DFT results

Task: estimate the AM05 result for KNa2Sc3Se6 [Cm].
Answer: calculated smallest direct gap 1.847 eV

Task: estimate the rev-vdW-DF2 result for elpasolite Cs2AgBiCl6 (biaxially strained by -2.4% in the (001) plane, cell otherwise fixed).
Answer: calculated smallest direct gap 2.653 eV

Q: What does DD-r2SCANH give for BiYO3 [R-3]?
A: The calculated smallest direct gap is 4.462 eV.
Experimentally, BiYO3 (defective fluorite-type cubic, Fm-3m) has a smallest direct gap of 3.6 eV (film, spectroscopic ellipsometry and optical transmission).

Task: estimate the r2SCAN meta-GGA result for SrInGeH [P3m1] (using the SrInSnH cell parameters).
Answer: calculated smallest direct gap 0.345 eV

Task: estimate the GLLB-SC result for GeSi3 [Pmma] (+2% [100] uniaxial strain, lateral dimensions fixed).
Answer: calculated smallest direct gap 0.766 eV

Q: What does SCAN give for BaHfN2 [P4/nmm]?
A: The calculated smallest direct gap is 1.605 eV.
As measured, BaHfN2 (P4/nmm) has a smallest direct gap of 2.18 eV (298 K, diffuse reflectance).

Q: What does HSE06 hybrid DFT give for BaTiS3 [Cmmm] (using the BaHfS3 cell parameters)?
A: The calculated smallest direct gap is 0.809 eV.
As measured, unstrained BaTiS3 (quasi-1D hexagonal, P63cm) has a band gap of 0.28 eV (optical absorption).

Task: estimate the r2SCAN+rVV10 result for Ruddlesden-Popper Ba2SnO4 [I4/mmm].
Answer: calculated smallest direct gap 3.778 eV